Computed values

gallium antimonide (GaSb) [#166] by LAK → density of states N(E) averaged over approximately E_F ± 0.2 eV 0.470 states/eV per atom, mean Fermi speed 13.99 10⁵ m/s
NiRu3 [#187], (0001) in-plane biaxial strain of +3% by PET-OMat-S (machine-learned potential) → E_strain 34.70 meV per atom, half-trace of the in-plane stress tensor (compression negative) 13.04 GPa
iron diantimonide (FeSb2) [#140], under uniaxial strain of -0.5% in the [001] direction by DFT-PBEsol → density of states N(E) averaged over approximately E_F ± 0.2 eV 0.833 states/eV per atom, maximum local spin moment 1.474 μ_B, E_strain 0.217 meV per atom, applied uniaxial stress (σ > 0 for tension) -0.790 GPa
WTa [#65], under uniaxial strain of -1.5% in the [001] direction by EAM (force field) → V/N 17 Å^3/atom
thallium hexachlorostannate (Tl2SnCl6) [#225], (001) in-plane biaxial strain of -3.6% by PBEsol0 → computed E_g (direct) 4.138 eV
Fe17Dy2C3 [#166] by DFT-PBE → lattice constant a 8.606 Å, unit-cell edge length c 12.49 Å
cubic antimony trioxide by r²SCAN+D3(BJ) → frequency of the lowest Γ-point optical mode (negative values denote imaginary frequencies) 62.11 cm-1
ReNbSSe3 [#156] by DFT (LDA) → magnetic moment per atom 0.0 Bohr magnetons per atom
AlBNAs [#160] by r²SCAN+rVV10 → V/N 13 Å^3/atom
TaVC2 [#123] by PET-OMat-S (machine-learned potential) → single-crystal elastic constant C44 157.7 GPa
Si3Ge5 [#156] by SevenNet-l3i5 (machine-learned potential) → formation enthalpy 0.0 eV atom⁻¹
SnZr2HfO8 [#82] by DFT-PBEsol → computed E_g (direct) 3.843 eV
Ti2WVO8 [Cmmm] by optB88-vdW (remark: not the ground state; doubtful: it includes the strain energy of another functional's geometry) → formation enthalpy -2.9 eV atom⁻¹
TaLaCd2N4 [#119], under 12 GPa by DFT-PBEsol → V/N 13 Å^3/atom
hexagonal diamond (carbon), (0001) in-plane biaxial strain of -1% by DFT-PBEsol → V/N 6 Å^3/atom; vs experiment: unstrained C (P63/mmc): volume 5.66 Å³/atom (diffraction)
WTi3O8 [C2/m], +0.75% biaxial strain in the (010) plane by DFT (LDA) (remark: doubtful) → E_strain 1.500 meV per atom, half-trace of the in-plane stress tensor (compression negative) 3.133 GPa
HZO (HfZrO4) [#115], uniaxially strained by +2.4% along [001], zero transverse strain by DFT-PBEsol (remark: doubtful) → static k value 84; vs experiment: Hf0.5Zr0.5O2 (alloy, Pca21): static permittivity 36 (10 nm film, 1 kHz, zero bias, oxygen-rich (10 s ozone dose), ferroelectric, small-signal capacitance)
NiPt2Co [#47], (100) in-plane biaxial strain of +3% by EAM (force field) → V/N 13 Å^3/atom
Mn2LuCaO6 [#26] by PBE+U → magnetic moment per atom 0.7 Bohr magnetons per atom
HfZrSr2O6 [#38], under 2 GPa by DFT-PBE → computed E_g (direct) 3.854 eV
TaMo2N3 [P-6m2] by DFT-PBEsol → lattice constant a 2.856 Å, unit-cell edge length c 17.11 Å, calculated density 11.39 g/cm3, mean nearest-neighbour (NN) spacing 2.174 Å
Hf4CN3 [R-3m] by SevenNet-0 (machine-learned potential) → V/N 12 Å^3/atom
rock-salt yttrium bismuthide by DFT (LDA) → density of states N(E) averaged over approximately E_F ± 0.2 eV 0.152 states/eV per atom, mean Fermi speed 7.371 10⁵ m/s
hcp Au [P63/mmc] by DFT-PBE → calculated density 17.95 g/cm3, mean nearest-neighbour (NN) spacing 2.924 Å, lattice constant a 2.924 Å, unit-cell edge length c 4.923 Å, minimum Au–neighbor distance d_min 2.924 Å; vs experiment: a = 2.9, c = 4.88 Å (diffraction); Au (Fm-3m): density 19.3 g/cm³ (pure)